B3LYP predicts that Tl2TeBr6 [P4/mnc] (on the r2SCAN+rVV10 structure) has a computed band gap of 3.03 eV. In the lab, it shows an optical gap of 2.06 eV (optical).
RPBE gives LiN3 [C2/m, no. 12] an elastic constant C33 of 127 GPa, an elastic constant C44 of 5.3 GPa and an elastic constant C66 of 7.8 GPa.